Simulation summary

formula  space group  case  theory  remark  result  experiment
RhCo6Ni  Pm  -  DFT-PBEsol  -  magnetic moment 1.38 μB/atom  -
α-Na2MoO4  -  +2% biaxial strain in the (001) plane, other dimensions held  DFT-r2SCAN  -  static dielectric constant 6.6  unstrained Na2MoO4 (Fd-3m): static permittivity = 4.1 (ceramic, microwave, 13.394 GHz)
Mo4Se3Te5  Pm, monoclinic  -  GLLB-SC  -  calculated band gap 1.07 eV  -
MgZnSe2  P3m1, trigonal  +2.25% uniaxial strain along [11-20]  DFT-PBE  -  calculated band gap 1.47 eV  -
InS  -  sheet, -1.5% uniaxial strain in its plane, at right angles to a shortest lattice vector  DFT-PBE  -  mean distance to the nearest neighbour 2.540 Å; height between the outermost atoms 5.205 Å; shortest distance from S to its first shell of neighbours 2.540 Å; longest distance from S to its first shell of neighbours 2.549 Å; transverse strain in the plane 0.455 %  -
Ti2NbN3  Pmmn  -  TPSS  -  density of states within about 0.4 eV of the Fermi level 0.438 states/eV per atom  -
Sc3GaO6  R3, rhombohedral  -  GLLB-SC  -  calculated band gap 7.35 eV  -
SiO2  I4_1/amd, tetragonal  at 8 GPa  DFT-PBE  doubtful: it includes the strain energy of another functional's geometry  enthalpy relative to the Ibam structure -345.6 meV/atom  -
RbAlSiO4  P63  -  mBJ  -  electron effective mass 0.53 m_e  -
Sc2AlN3  P-3m1, trigonal  P3m1 order with 33% unlike pairs  DFT-PBEsol  -  volume 10.2 Å³/atom  -
SnPbS4  P3m1, trigonal  -  PBE+D3(BJ)  -  hole mass (harmonic mean over directions) 0.794 m_e  -
GaAlO3  Cm  -  DFT-PBE  -  formation energy -2.41 eV/atom  -
SrAl2Si2  P-3m1, trigonal  -  PBE+D3  -  calculated band gap 0.00 eV  -
TiMo2SiC4  P3m1, trigonal  P3m1 order with 20% unlike pairs  optB86b-vdW  -  density of states within about 0.4 eV of the Fermi level 0.288 states/eV per atom  -
Ta2W2Mo  Fmm2, orthorhombic  -  DFT-r2SCAN  -  density of states within about 0.2 eV of the Fermi level 0.543 states/eV per atom  -
Rb2LiRhF6  P-3m1  -  DFT-PBEsol  doubtful  hole mass (harmonic mean over directions) 8.001 m_e  -
RhCuAl  P3m1  -  DFT-PBEsol  -  formation energy -0.26 eV/atom  -
TiSiC2  P6_3mc, hexagonal  -  DFT-r2SCAN  -  calculated band gap 1.28 eV  -
Pb2FeCoO6  Fm-3m  -  DFT (LDA)  -  density of states within about 0.2 eV of the Fermi level 0.614 states/eV per atom; spin polarisation near the Fermi level -11.59 %; largest spin moment on one atom 2.446 μB  -
Na4FeO3  Cc, monoclinic  +2% uniaxial strain along [001], other dimensions held  PET-OMat-S (machine-learned potential)  -  energy relative to the unstrained cell 1.324 meV/atom; uniaxial stress, positive in tension 1.333 GPa  -
CaCuFe4O8  R3m, rhombohedral  -  PBE+U  -  magnetic moment 0.64 μB/atom  -
Pb5S4Se  I-4m2, tetragonal  -  RPBE  without LO-TO splitting  highest zone-center phonon 214 cm-1  -
RhAuSn2  P-3m1, trigonal  -  DFT-PBE  -  elastic Debye temperature 214.9 K  -
trigonal Se  -  -  HSE06@PBE  -  calculated smallest direct gap 1.056 eV  smallest direct gap = 1.95 eV (at an unstated temperature)